BaCaMgMoO6 (F-43m) was studied in DFT-PBEsol, where its m_e* equals 1.02 mₑ.
tetragonal MnCo3Ga4 (P4/mmm) was studied in DFT-r2SCAN (remark: doubtful), where its B_0 equals 145 GPa.
Within r²SCAN+rVV10, a (110)-oriented surface of tetragonal HfTiMnRh (P4mm) (d_slab = 4.4 Å) (remark: doubtful) is found to have a γ_surf of 2.20 J/m².
α′-Ga2S3 (Cc) was studied in DFT-HSE06, where its lattice parameter along the a axis equals 11.35 Å, its b lattice parameter equals 6.498 Å and its c-axis length equals 7.075 Å. Experimentally, it has a = 11.117, b = 6.404, c = 7.03 Å (powder, X-ray diffraction, on the paper's own axes).
Within r²SCAN+SOC, a ruthenium dopant on a silicon site in trigonal TaSi2 (P3112) (1/18 substitution) is found to have an energy of substitution of 1.56 eV.
Within rMS-RPBEl, a (100)-oriented surface of tetragonal CdZn2STe2 (I-4m2) (d_slab = 6.3 Å) (remark: doubtful: it includes the strain energy of another functional's geometry) is found to have a γ_surf of 0.18 J/m².
Within DFT-HSE06, orthorhombic SrCu2GeSe4 (Ama2) is found to have a calculated widest gap in the density of states around E_F of 1.813 eV and a calculated highest occupied to lowest unoccupied eigenvalue gap of 1.813 eV.
Within DFT-r2SCAN, the (100) surface of Ti2Pt2Pd (P4/mbm) (10.9 Å film) is found to have a work function of 4.29 eV.